Calculated properties

r²SCAN gives δ-SrSiO3 a volume per atom of 14.2 Å3/atom. When SrSiO3 (C2/c) is measured, the volume is 14.92 Å³/atom (293 K, diffraction).

r2SCAN+rVV10 predicts that Ca3ZnO4 (space group P4/mmm) has a density of 4.08 g/cm^3, a ΔE vs. competing phases of 79 meV/atom and a cohesive energy E_c of 5.26 eV/atom.

HSE predicts that PbHg2O4 (space group Pbam) has a formation energy per atom of -0.41 eV/atom.

the RPA on formation and cohesion (on r2SCAN's orbitals) predicts that Ta5Re3 (space group P4/mmm) has an E_f (RPA) of -0.39 eV/atom and a cohesive energy E_coh from ACFDT-RPA of 8.39 eV/atom.

r2SCAN+rVV10 predicts that BaBi2 (space group P21/m) has a volume per atom of 37.4 Å3/atom.

r²SCAN predicts that Pt (space group Im-3) has a density of 20.53 g/cm^3, a cohesive energy E_c of 5.55 eV/atom and a total density of states (TDOS) at E_F of 1.501 per eV per atom. Measurements on Pt (Fm-3m) find a density of 21.45 g/cm³ (pure) and a cohesive energy of 5.85 eV per atom (298 K).

r2SCAN+rVV10 gives OsSbTe (space group P21/c) a highest principal lattice thermal conductivity (LTC) at 300 K from an r2SCAN phonon BTE calculation of 23.71 W/(m K).

r²SCAN predicts that Sc5Si2S2 (space group Cmce) has a density of 3.51 g/cm^3, a ΔE vs. competing phases of 78 meV/atom, a cohesive energy E_c of 5.26 eV/atom and a total density of states (TDOS) at E_F of 0.66 per eV per atom.